DFT (PBEsol) predicts that HfSiC<sub>2</sub> (P3m1) ((0001) in-plane biaxial strain of +0.8%) has a bulk elastic modulus of 165 GPa.

GFN1-xTB (tight binding) predicts that B2NP (P3m1) has a bulk elastic modulus of 218 GPa.

PET-OMAD-S (machine-learned potential) predicts that WSi<sub>3</sub>C<sub>4</sub> (P3m1) has a bulk elastic modulus of 220 GPa.

DFT-LDA gives rock-salt SrS a bulk elastic modulus of 58 GPa. Experimentally, it has a bulk modulus of 58 GPa (powder).

MACE-MPA-0 (machine-learned potential) gives TiSiC<sub>2</sub> (R3m) a bulk elastic modulus of 158 GPa.

PET-OMAD-S (machine-learned potential) gives Mg<sub>4</sub>AgAu<sub>3</sub> (Im-3m) a bulk elastic modulus of 81 GPa.

DFT (PBEsol) predicts that Ge<sub>5</sub>C<sub>3</sub> (P-43m) has a bulk elastic modulus of 135 GPa.

PET-OMat-S (machine-learned potential) predicts that NbRuGa2 (I-4m2) has a bulk elastic modulus of 161 GPa.

MACE-MPA-0 (machine-learned potential) gives NiCuAl (P3m1) a bulk elastic modulus of 131 GPa.

DFT (PBEsol) gives antiperovskite La3AlN (Pm-3m) a bulk elastic modulus of 71 GPa.

PET-OMAD-S (machine-learned potential) gives fergusonite LaNbO<sub>4</sub> (C2/c) (12 GPa) a bulk elastic modulus of 163 GPa. In experiments on LaNbO4 (C2/c) at ambient pressure, the bulk modulus is 111 GPa.

DFT (PBEsol) predicts that AlN (F-43m) has a bulk elastic modulus of 201 GPa. Experiment gives AlN (4-coordinated, P63mc) a bulk modulus of 194 GPa.